Task: estimate the r2SCAN meta-GGA result for ScHfAs in P4/nmm.
Answer: elastic stiffness c33 218.8 GPa, elastic stiffness c44 61.28 GPa, Poisson's ratio (Voigt–Reuss–Hill average) 0.276, longitudinal sound velocity vl (polycrystalline) 4.726 km/s, polycrystalline shear wave velocity 2.628 km/s and elastic Debye temperature θD 321.7 K

Q: What does DFT-LDA give for CeNiAlSn3 in Cmcm?
A: The DOS within ~0.4 eV of EF is 1.447 states/eV per atom.

Q: What does r²SCAN+D3(BJ) give for C28H30O2S2 in P-1 (at 4 GPa)?
A: The largest C–ligand distance in the first coordination shell is 1.491 Å and the change in cell volume is -16.32 %.

Q: What does MS-PBEl give for Hf2Nb3MoN6 in Amm2?
A: The DOS within ~0.4 eV of EF is 0.329 states/eV per atom.

Task: estimate the r2SCAN meta-GGA result for C14H18Br2At2N2 in P-1 (+0.75% uniaxial strain along [100]) (remark: doubtful).
Answer: harmonic mean of the directional hole effective masses 3.691 mₑ

Task: estimate the DFT-LDA result for Cr2MoZn12 in I4/m (on the lattice of Cr2MoAu12).
Answer: spin polarisation near the Fermi level -12.17 % and maximum local spin moment 3.670 μ_B

Task: estimate the PET-OMAD-S (machine-learned potential) result for CuIn3Sb2S2 in P-4m2.
Answer: min. optical phonon freq. at Γ (imag. as negative) 29.16 cm^-1

Q: What does WC give for CsFeI3 in P6_3/mmc (spins alternating (0001) planes) (remark: doubtful: it includes the strain energy of another functional's geometry)?
A: The energy difference E − E(FM start) is 36.22 meV per Fe atom.

Q: What does GGA-PBEsol give for LaNiBi in P63/mmc?
A: The V/N is 24.1 Å³/atom.

Q: What does MN12-SX give for phosphorus(III) oxide in P2_1/m?
A: The computed electronic band gap is 4.96 eV.

Task: estimate the r²SCAN+D4 result for CH4N2Se in P-42_1m (+1% biaxial strain in the (001) plane) (remark: doubtful).
Answer: harmonic mean of the directional hole effective masses 2.313 mₑ

Q: What does rVV10 give for NbRu2Fe in P4/mmm?
A: The net magnetization is 1.05 μ_B/atom.

Q: What does PET-OMat-S (machine-learned potential) give for Cu8AgAu in P2/m?
A: The polycrystalline shear modulus in the Voigt-Reuss-Hill approximation is 39.31 GPa, the Young's modulus (Voigt–Reuss–Hill average) is 107.2 GPa, the Poisson's ratio (Voigt–Reuss–Hill average) is 0.364, the longitudinal sound velocity vl (polycrystalline) is 4.250 km/s, the polycrystalline shear wave velocity is 1.965 km/s and the elastic Debye temperature θD is 278.4 K.

Experimentally, ScAgO2 (R-3m) has an optical gap of 3.8 eV (powder, diffuse reflectance).
Q: What does r2SCAN meta-GGA give for ScAgO2 in P3m1?
A: The computed electronic band gap is 2.19 eV.

Task: estimate the r2SCAN meta-GGA result for Ni2Ag2Sn3 in Amm2.
Answer: E_f 0.18 eV/atom

Q: What does GGA-PBEsol give for BaAu2SiS3Se in C2 (C2 order with 40% unlike pairs)?
A: The computed electronic band gap is 0.62 eV.

Task: estimate the GAM result for HfFeSi in P4/nmm (remark: doubtful: it relaxed to a cell whose proportions differ from the given one's by over 8%).
Answer: V/N 14.2 Å³/atom

Q: What does AM05 give for W2IrRh3Al2 in Cmmm?
A: The DOS within ~0.4 eV of EF is 0.358 states/eV per atom.

Task: estimate the SevenNet-0 (machine-learned potential) result for Co3PtCu in R3m (at 7.5 GPa).
Answer: V/N 11.9 Å³/atom

Q: What does HSE06 hybrid DFT give for ScAg2InS4 in P2/m?
A: The computed electronic band gap is 2.01 eV.

Q: What does TASK give for C6H16Al2Cl4N2 in P-1 (at 1 GPa)?
A: The harmonic mean of the directional hole effective masses is 3.005 mₑ.

Task: estimate the SevenNet-l3i5 (machine-learned potential) result for Lu9Al3SO2 in P-3m1 (remark: without LO-TO splitting).
Answer: highest-frequency Γ mode without LO–TO splitting 350 cm^-1

Task: estimate the GGA-PBEsol result for SrMg5P4 in P-3m1 (+1.5% shear strain between [11-20] and [0001]).
Answer: computed lowest direct bandgap 1.819 eV

Task: estimate the r2SCAN meta-GGA result for Ti3Mo2C2N3 in R3m.
Answer: DOS within ~0.2 eV of EF 0.426 states/eV per atom

Q: What does GGA-PBEsol give for ScIrCoGe in F-43m (at 5 GPa)?
A: The net magnetization is 0.25 μ_B/atom.

Task: estimate the SevenNet-l3i5 (machine-learned potential) result for Mg4Nb2O9 in P63/m.
Answer: bulk modulus K 118 GPa

Task: estimate the rSCAN result for Fe2TeS6 in P4_2/mnm (remark: doubtful: it includes the strain energy of another functional's geometry).
Answer: E_f -0.06 eV/atom

Q: What does PET-OMat-S (machine-learned potential) give for TaNbW2C3 in R3m?
A: The bulk modulus K is 285 GPa.

Task: estimate the rVV10 result for C20H10N4O2 in P-1 (at 3 GPa).
Answer: effective mass of electrons 1.36 mₑ

Q: What does MACE-MPA-0 (machine-learned potential) give for Cu4AgGa in Cmmm (remark: without LO-TO splitting)?
A: The highest-frequency Γ mode without LO–TO splitting is 214 cm^-1.

Task: estimate the HSE06+D3 result for TlGaSSe in P63mc (+1.2% uniaxial strain along [11-20]).
Answer: V/N 26.3 Å³/atom

Q: What does HSE06 hybrid DFT give for SiSbTe3 in Cm (Cm order with 33% unlike pairs)?
A: The DOS within ~0.4 eV of EF is 0.358 states/eV per atom.